Calculated properties

CaH2O2 (space group P-3m1) was studied in MS1, where its theoretical band gap equals 5.04 eV. BN (space group P-6m2) (+3% uniaxial strain along [1-100]) was studied in rev-vdW-DF2, where its volume equals 9.0 Å³ per atom. In experiments on unstrained BN (F-43m), the volume is 5.91 Å³/atom (diffraction). Within WC, Ca3HfZrO7 (space group I4mm) (cell parameters taken from Ca3HfTiO7) is found to have a theoretical smallest direct gap of 3.442 eV. Sn3Si3P8 (space group Pm) was studied in DFT-LDA (remark: doubtful: it includes the strain energy of another functional's geometry), where its formation energy equals 0.15 eV per atom. Within DFT (PBEsol), Ca2BiTaO6 (space group C2/m) is found to have an electron effective mass of 0.48 electron masses. Within r²SCAN+D3(BJ), V2Pt3S4Se6 (space group P3m1) ((0001)-plane biaxial strain: +1.5%, cell clamped out of plane) is found to have a density of states within about 0.4 eV of the Fermi level of 0.423 states/eV per atom, a spin polarisation near the Fermi level of 69.64 %, a largest spin moment on one atom of 1.538 μB, an energy relative to the unstrained cell of 4.781 meV/atom and a mean in-plane stress, positive in tension of 2.535 GPa. Au6In2Ge (space group C2/m) was studied in DFT (PBEsol) (remark: without LO-TO splitting), where its highest zone-center phonon equals 148 cm⁻¹. platinum diphosphide (space group Pa-3) (cell parameters taken from PtAs2) was studied in HSEsol, where its theoretical band gap equals 0.75 eV. Cs2AuP (space group Cmcm) was studied in r2SCAN meta-GGA, where its hole mass (harmonic mean over directions) equals 0.821 m_e, its shear modulus (Hill average) equals 5.81 GPa, its Young's modulus (Hill average) equals 15.83 GPa, its Poisson's ratio (Hill average) equals 0.363 and its longitudinal speed of sound in a polycrystal equals 2.157 km/s. BiTe2Cl4 (space group P-1) (cell parameters taken from BiTe2Br4) was studied in HSE06+D3, where its mean distance to the nearest neighbour equals 2.669 Å and its mean distance from the Cl site to its first shell of neighbours equals 2.742 Å. Within r²SCAN+rVV10, Ni12AlAs3 (space group P4/mmm) is found to have a volume of 11.0 Å³ per atom. Within PET-OMat-S (machine-learned potential), Co3GeSi (space group Cmcm) (biaxially strained by -2.4% in the (001) plane) is found to have an energy relative to the unstrained cell of 13.26 meV/atom and a mean in-plane stress, positive in tension of -7.565 GPa. Within PET-OMat-S (machine-learned potential), Ti3Co2Si3 (space group Cmcm) (+2.4% uniaxial strain along [010], other dimensions held) is found to have an energy relative to the unstrained cell of 5.927 meV/atom and a uniaxial stress, positive in tension of 5.657 GPa. Within DFT (PBEsol), CuAlC4N4 (space group P-43m) is found to have an electron effective mass of 2.69 electron masses. Within r²SCAN+D3(BJ), C6H14N4O4Te2 (space group P-1) is found to have a lattice constant a of 6.170 Å, a lattice constant b of 7.797 Å, a lattice constant c of 8.601 Å, a density of 2.191 g/cm³, a mean distance to the nearest neighbour of 1.173 Å and a shortest distance from O to its first shell of neighbours of 1.210 Å. Within DFT-LDA, SeO4 (space group C2/c) (remark: not the ground state; doubtful: it relaxed to a cell whose proportions differ from the given one's by over 8%) is found to have a largest spin moment on one atom of 0.607 μB. Pd8Sn3Pb (space group Pm) (-3% uniaxial strain along [100]) was studied in r2SCAN meta-GGA, where its lattice constant a equals 5.582 Å, its lattice constant b equals 4.419 Å, its lattice constant c equals 8.294 Å, its density equals 11.48 g/cm³, its mean distance to the nearest neighbour equals 2.709 Å and its shortest distance from Pd to its first shell of neighbours equals 2.677 Å. MoCo2 (space group I4_1/amd) (cell parameters taken from TaCo2) was studied in SOGGA, where its density of states within about 0.4 eV of the Fermi level equals 1.288 states/eV per atom, its spin polarisation near the Fermi level equals 1.72 % and its largest spin moment on one atom equals 0.400 μB. Within r²SCAN+D3(BJ), ZrSnPt3Se10 (space group P3m1) (biaxially strained by -0.8% in the (0001) plane) is found to have a lattice constant a of 3.725 Å, a lattice constant c of 28.34 Å, a density of 7.727 g/cm³, a mean distance to the nearest neighbour of 2.579 Å, a shortest distance from Zr to its first shell of neighbours of 2.677 Å and a longest distance from Zr to its first shell of neighbours of 2.681 Å. selenium monosulfide (space group P1) (biaxially strained by +1% in the (001) plane) was studied in rev-vdW-DF2 (remark: doubtful: it relaxed to a cell whose proportions differ from the given one's by over 8%), where its volume equals 24.6 Å³ per atom. Within DFT (PBEsol), MgCoZn4O6 (space group P3) is found to have a density of states within about 0.4 eV of the Fermi level of 0.228 states/eV per atom, a spin polarisation near the Fermi level of -95.27 % and a largest spin moment on one atom of 2.487 μB. Within r2SCAN meta-GGA, La4Ru3Cu (space group Pmm2) is found to have a density of states within about 0.2 eV of the Fermi level of 0.496 states/eV per atom. Within DFT (PBEsol), Pb3SeTe2 (space group I4/mmm) is found to have a theoretical band gap of 0.32 eV. Within vdW-DF-cx, MgSn3Zn2O6 (space group Cmm2) (remark: doubtful: it includes the strain energy of another functional's geometry) is found to have a formation energy of -1.40 eV per atom.